Simulation summary

1. InAl₅As₆ in P1, neutral Al_{As} center (site 3 of 3), vs. pure elements, 36 atoms/cell: PBEsol (remark: doubtful) formation energy 3.5 eV
2. Ti4PtZn in P4/mmm: r2SCAN formation energy -0.5 eV/atom
3. CdS in R3m, neutral S vacancy (site 4 of 4), 32-atom cell, Cd-rich: r2SCAN+SOC (remark: doubtful: it includes the strain energy of another functional's geometry) formation energy 1.5 eV
4. Ti₄Rh₄As₃P in P4̄3m: vdW-DF3-opt2 hole mass (harmonic mean over directions) 0.590 m_e, energy of mixing from TiRhAs and TiRhP in the F-43m structure 3.435 meV/atom
5. Sc₂AsSb in R3̄m, Ge_{Sb} center, 1 of 7 replaced: LDA (remark: doubtful: it includes the strain energy of another functional's geometry) substitution energy 0.7 eV
6. Pb₈S₂Te₅Se in P2/m: PBEsol formation energy -0.4 eV/atom
7. Ti₃Al in I4/mmm: r2SCAN-L (remark: doubtful: it includes the strain energy of another functional's geometry) formation energy -0.3 eV/atom; vs measured: Ti3Al (P63/mmc): formation enthalpy = -96 kJ/mol
8. Cu3InSe4 in I-42m: PBEsol volume 22 Å³/atom
9. TaSn₃S₄Se₄ in P2/m: optB88-vdW density of states within about 0.4 eV of the Fermi level 0.203 states/eV per atom
10. (112̄0) Y₂RhZn₆ surface in P3̄m1, 11.1 Å thick film: r2SCAN work function 4.1 eV
11. HfTiNbSn in P4mm: r2SCAN volume 20 Å³/atom
12. AgAl in Pmmn: r2SCAN lattice constant a 2.901 Å, lattice constant b 4.718 Å, lattice constant c 4.760 Å
13. β-Cu2V2O7 in C2/c: AM05 (remark: not the ground state; doubtful: it includes the strain energy of another functional's geometry) formation energy -1.7 eV/atom
14. KClF6 in R-3: PET-MAD-S 1.6+D3(BJ) (machine-learned potential) shear modulus (Hill average) 14.79 GPa, Young's modulus (Hill average) 36.45 GPa, elastic constant C11 44.22 GPa, elastic constant C12 12.95 GPa, elastic constant C13 8.38 GPa, elastic constant C33 57.12 GPa
15. (100) YTi₂Ir₂ surface in I4/mmm, 6.3 Å thick film: r2SCAN+SOC surface energy 1.9 J/m2
16. Rb₂Ti₆O₁₃ in C2/m: r2SCAN lattice constant a 15.96 Å, lattice constant b 3.811 Å, lattice constant c 9.116 Å
17. NiAu₂ in I4/mmm: LDA theoretical band gap 0.0 eV
18. WIr₂Al in P4/mmm: HSE06 bulk modulus 314 GPa
19. Sr₂CuF₆ in Cmce, Au_{Cu} center, 1 of 4 replaced: PBEsol (remark: doubtful) net spin moment of the cell 0.000 μB, largest spin moment on one atom 0.707 μB
20. Ga₂S₂Te in I4₁md, Ca_{Ga} center, 6.25% Ca-doped: B3LYP net spin moment of the cell 1 μB, largest spin moment on one atom 0.542 μB
21. Mg4SiGeO8 in F-43m: rigid-ion Morse (force field) shear modulus (Hill average) 89.30 GPa, Young's modulus (Hill average) 228.8 GPa, highest zone-centre vibration of the computed cell 895.5 cm⁻¹, energy of mixing from Mg2SiO4 and Mg2GeO4 in the Fd-3m structure 4.809 meV/atom, Poisson's ratio (Hill average) 0.281, longitudinal speed of sound in a polycrystal 8.730 km/s
22. Pd₂Si in Fm3̄m, As_{Si} center, 1 of 8 replaced: PBEsol density of states within about 0.4 eV of the Fermi level 0.490 states/eV per atom
23. (100) Pd₄Si surface in P4/nbm, 11.0 Å thick film: HISS work function 4.3 eV
24. (010) In₂S₃ surface in P2₁/m, 13.6 Å thick film: PBEsol ionization energy 5.9 eV